We ran r2SCAN on Al3 Cu1 Mg1 (Pnma) and found that its heat of formation is -0.11 eV atom⁻¹.
We ran r2SCAN on yttrium cyanamide (C2/m) and found that its me* is 0.83 m₀.
Experimentally, GeSe (Pnma) has a bulk modulus of 37.9 GPa. Experimentally, GeSe (orthorhombic, Pnma) has a density of 5.6 g/cm³ (298 K). When germanium(II) selenide (R-3m) is calculated with r²SCAN+rVV10, the modulus of rigidity is 22.4 GPa, the Young's modulus E is 54.7 GPa, the Poisson's ratio (μ) is 0.22, the crystal density is 5.28 g/cc, the modulus of hydrostatic compression is 26.0 GPa and the universal anisotropy factor AU is 3.3.
We ran r2SCAN on UTc2Cu (P4/mmm) and found that its ⟨V_Bader⟩(U) is 17.3 Å^3, its ⟨V_Bader⟩(Tc) is 15.9 Å^3 and its ⟨V_Bader⟩(Cu) is 12.6 Å^3.
When Nb6WMo5 (Immm) is calculated with r2SCAN, the ε1 at 633 nm is -3.5 and the ε″(633 nm) is 20.
When Cl5 I3 Pu3 (P-62m) is calculated with r²SCAN+U, the heat of formation is -2.04 eV atom⁻¹.
We ran HSE06 on lithium vanadium disulfide (P-3m1) and found that its calculated band gap is 1.44 eV.
When Au2 Ca1 Y1 (P4/mmm) is calculated with r2SCAN, the avg. Bader charge (Ca) is 1.39 e, the avg. Bader charge (Y) is 1.75 e and the avg. Bader charge (Au) is -1.57 e.
We ran r²SCAN+rVV10 on Br6 Cs2 Rb1 Sb1 (P21/c) and found that its hull distance is 33 meV per atom, its atomisation energy per atom is 2.92 eV atom⁻¹, its crystal density is 3.93 g/cc and its ΔEf with SOC is -1.509 eV atom⁻¹.
When O8 Pb1 Sr6 (Fm-3m) is calculated with r2SCAN, the ⟨V_Bader⟩(Sr) is 17.4 Å^3, the ⟨V_Bader⟩(Pb) is 14.5 Å^3 and the ⟨V_Bader⟩(O) is 17.9 Å^3.
When C14H17N3O2 (P-1) is calculated with r²SCAN+rVV10, the hull distance is 254 meV per atom, the atomisation energy per atom is 4.74 eV atom⁻¹ and the crystal density is 1.27 g/cc.
We ran r²SCAN+rVV10 shifted to the HSE06 gap on Cl5 In1 (P2/m) and found that its static index of refraction (electronic only) is 1.81, its clamped-ion dielectric permittivity ε(∞) is 3.27, its n(589 nm) is 1.85, its birefringence Δn at long wavelengths is 0.159, its optical anisotropy Δn (589 nm) is 0.171 and its Vd is 25.